DFT results

| Formula | Symmetry | System | observed | Theory | Remark | Result |
|---|---|---|---|---|---|---|
| Cr2TiO5 | Cmcm, #63 | - | - | HSE06 | - | calculated band gap 3.36 eV |
| BaAg2O2 | I4_1/amd, #141 | - | - | r2SCANh | - | volume 18.5 Å³ per atom |
| SbSiTe3 | R-3, #148 | - | band gap 0.6 eV (powder, optical absorption edge) | HSE06 | - | calculated least direct gap 0.92 eV; calculated band gap with spin-orbit coupling 0.66 eV |
| Cu2CdSiTe4 | Pmn21 | - | - | r2SCAN+rVV10 | - | shear modulus 24 GPa; Young's modulus 62 GPa |
| Zn3TeS2 | Cc | - | - | HSE06 with spin-orbit coupling where it matters, averaged at 300 K, over all directions | - | mean hole mass in HSE06 0.62 mₑ |
| Ca4Fe2O7 | Cmce, #64 | - | - | r2SCAN | - | volume 12.5 Å³ per atom |
| K2TiO3 | Cmcm | gap: HSE06, wavelength: 589, thickness: 500 | - | r2SCAN | - | calculated Kane energy of the transition across the least direct gap 0.42 eV |
| Y2Hf2N3 | C2/m | - | - | r2SCAN | - | magnetic moment 0.00 μB per atom |
| Cu2PdTe6 | P2_1/c, #14 | - | - | r2SCAN+rVV10 | - | magnetic moment 0.00 μB per atom |
| chalcopyrite cadmium tin phosphide (116) surface | - | - | - | r2SCAN+rVV10 | - | surface energy 0.87 J/m² |
| cadmium polonide | F-43m, #216 | - | volume 37.01 Å³/atom (diffraction) | HSEsol | - | volume 37.0 Å³ per atom |
| CdSbO2F | P2_1/m, #11 | - | - | r2SCAN+rVV10 | - | volume 15.2 Å³ per atom |
| Bi2OF4 | C2/c, #15 | - | - | HSE06 | - | calculated least direct gap 5.81 eV |
| ZnBe2Te3 | Cc | - | - | derived from a search for surface states (r2SCAN) | may differ on a face or cut of like energy | share of the crystal's semilocal gap that the face keeps 90 % |
| double perovskite La2MgPtO6 | - | - | - | r2SCAN | - | bulk modulus 158 GPa |
| NbZn3Ga3 | R-3m, #166 | - | - | r2SCAN | - | volume 16.7 Å³ per atom |
| niobium subcarbide (01-11) surface | P-3m1, #164 | - | - | r2SCAN | - | adsorption energy of whole H2O in r2SCAN -0.79 eV |
| HfTiCu | P4/nmm | (001) surface | - | the study of adsorption in HSE06 (starting from r2SCAN's structures) | - | adsorption energy of H by HSE06 -0.94 eV; adsorption energy of N by HSE06 -4.07 eV; adsorption energy of H less that of N by HSE06 3.13 eV |
| Ga4SiSb2Te | I-42m, #121 | - | - | the study of doping limits (r2SCAN, against HSE06's band edges) | - | n-type doping limit below the conduction-band bottom 0.61 eV; p-type doping limit above the valence-band top 0.18 eV |
| MgZnGe2P4 (100) surface | I-4, #82 | - | - | r2SCAN | - | surface energy 0.88 J/m² |
| Ca26MgF54 | Fm-3m, #225 | - | - | r2SCAN | - | formation energy -4.23 eV per atom |
| LaRh2Zn4 | P4_2/mnm, #136 | - | - | r2SCAN | - | shear modulus 25 GPa; Young's modulus 70 GPa |
| La2Bi | I4/mmm, #139 | - | - | the RPA on formation and cohesion (on r2SCAN's orbitals) | - | formation energy by the RPA -0.85 eV per atom |
| ordered Mg0.75Cd0.25Te | P-4m2, #115 | - | - | r2SCAN+rVV10 | - | shear modulus 13 GPa; Young's modulus 36 GPa |
| Na2GaBO4 | I-4, #82 | - | - | r2SCAN | - | formation energy -2.20 eV per atom |
| Mg4VO5 | R-3m, #166 | - | - | r2SCAN+rVV10 | - | bulk modulus 174 GPa |
| Fe2MnSi | Fm-3m, #225 | - | - | r2SCAN | - | density 7.50 g/cm³; energy above competing phases 85 meV/atom; cohesive energy 4.49 eV/atom; states at Fermi level 0.58 per eV per atom |
| CaCdO2 | R-3m, #166 | - | - | r2SCAN | - | volume 13.3 Å³ per atom |
| BaPd5As3 | Cmcm, #63 | hydrogen in an interstitial position (H(i)) | - | r2SCAN | - | change of the cell's net moment with one H atom added 0.00 μB |
| ThNb2O7 | C2/m, #12 | neutral missing oxygen atom (VO) | - | r2SCAN | - | change of the net moment by a vacancy 0.00 μB |
| MnPt2Se6 | C2/m, #12 | - | - | r2SCAN+rVV10 | the magnetic order is undecided | magnetic moment 0.35 μB per atom |
| magnesium orthotellurate | R-3, #148 | - | density 4.47 g/cm³ (rhombohedral Mg3TeO6 type, X-ray density) | HSE06+D3 | - | calculated least direct gap 5.68 eV; calculated band gap with spin-orbit coupling 5.45 eV; density 4.61 g/cm³; energy above competing phases -45 meV/atom |